Computed values

Calculations on PdIn [Pm-3m] with DFT-r2SCAN yield a volume per atom of 17.4 Å³/atom.
Calculations on matlockite-type barium fluoride chloride with RPBE yield an enthalpy of formation of -3.19 eV/atom.
In the lab, HoB2 (P6/mmm) shows a = 3.279, c = 3.811 Å (AlB2 type, X-ray powder diffraction). With MS2, we obtain for AlB2-type holmium diboride a lattice parameter along the a axis of 3.245 Å and a lattice parameter c of 3.823 Å.
In experiments on SbSeI (Pnma), the formation enthalpy is -77.31 kJ/mol (powder, 298 K, electromotive force). Calculations on antimony selenide iodide [Pnma] with PBE0 yield an enthalpy of formation of -0.34 eV/atom.
In experiments on Rb2AgVS4 (Fddd), the volume is 28.16 Å³/atom (diffraction). Calculations on Rb2AgVS4 [Fddd] with revTPSS yield a volume per atom of 28.9 Å³/atom.
In experiments on Na2Ta4O11 (R-3c), the band gap is 4.1 eV (powder, UV-vis diffuse reflectance). With CAM-B3LYP, we obtain for Na2Ta4O11 [R-3c] (on the r2SCAN structure) a calculated band gap of 8.16 eV.
Measurements on BiMnO3 (C2/c) find a saturation moment per atom of 0.72 μB (monoclinic perovskite). With DFT-PBEsol, we obtain for monoclinic perovskite bismuth manganese trioxide [C2/c] a magnetic moment of 0.80 μB per atom.
With BLYP, we obtain for LiCrGe2O6 [P21/c] a bulk modulus of 88 GPa.